C7H3ClN2O2 in P-1, at 3 GPa by rVV10 -> cell volume per atom 10.5 Å³/atom; vs measured: C7H3ClN2O2 (P-1) at ambient pressure: volume 12.91 Å³/atom (294 K, diffraction)
Al5Sb3As2 in C2 by HSE -> calculated Eg (direct) 2.175 eV, hole conductivity effective mass (directional harmonic mean) 0.270 mₑ
Al2K2SSe3 in Pm, monoclinic by GGA-PBEsol -> E_form -1.12 eV per atom
CoAlSn in Pnma by r²SCAN -> D_calc 6.895 g/cm^3, ⟨dNN⟩ 2.491 Å, lattice parameter a 8.101 Å, length of lattice vector b 4.140 Å, c 5.877 Å, average distance from the Sn site to its 10 nearest neighbors 2.789 Å
FOSm in R-3m, rhombohedral by SevenNet-l3i5 (machine-learned potential) -> cell volume per atom 14.6 Å³/atom
SnS, sheet, on the lattice of SnSe by HSE06@PBE -> ionization potential 5.20 eV
CsKSe in P4/nmm, tetragonal, on the lattice of CsTlSe by rMS-RPBEl -> strong optical absorption onset E_onset at 10 μm⁻¹ 3.589 eV, optical reflectivity at a wavelength of 589 nm 11.39 %, index of refraction at 589 nm 2.019, k (589 nm) 0.000, index of refraction at 193 nm 1.233, k (193 nm) 0.968
AgCuSnTe3 in P21/m, +1.6% uniaxial strain along [100], other dimensions held by r²SCAN -> ⟨dNN⟩ 2.806 Å, shortest Sn–X distance (X in the first shell) 2.994 Å, maximum first-shell bond length around tin 3.108 Å
Mg7MnO8 in P4/mmm, tetragonal, +1% uniaxial strain along [110], other dimensions held by r²SCAN -> highest spin moment of any atom 4.503 μB, median optical transition energy 11.81 eV, strain-induced change in total energy 0.901 meV atom⁻¹, longitudinal stress in uniaxial tension (+) or compression (−) 3.363 GPa
Ge2SeTe in Cm, monoclinic by LDA (remark: doubtful: the gap is so narrow that the bands may be inverted) -> hole conductivity effective mass (directional harmonic mean) 0.227 mₑ
antiperovskite Ca3OSn in Pm-3m, cubic, +0.75% biaxial strain in the (110) plane by r2SCAN+rVV10 (remark: doubtful: the gap is so narrow that the bands may be crossed or inverted) -> calculated bandgap 0.10 eV
C7H7ClO4 in P-1, triclinic, at 1 GPa by HSE06+D3(BJ) (remark: doubtful: the cell isn't fully relaxed) -> calculated bandgap 3.64 eV